formula  space group  case  functional  atomic volume [Å^3/atom]  measured
iron chromium sulfide  Fd-3m, No. 227  -1.2% uniaxial strain along [110]  SevenNet-0 (machine-learned potential)  16.6  unstrained FeCr2S4 (Fd-3m): volume = 17.83 Å³/atom (diffraction)
Bi2GeS2Te2  I-4m2, No. 119  -  PET-OMat-S (machine-learned potential)  28.6  -
B2NAs  P-4m2  -0.5% biaxial strain in the (110) plane  GFN1-xTB (tight binding)  9.5  -
AuPd  Pm-3m, No. 221  -  GGA-PBE  16.7  -
ordered InSb0.75P0.25  P-43m, No. 215  -  revTPSS  32.7  -
N2TaW  P-6, No. 174  -  rev-vdW-DF2  11.1  -
GeSi2  Imm2, No. 44  -  Tersoff (force field)  20.8  -
SiGe7  P3m1  -  GGA-PBE  23.4  -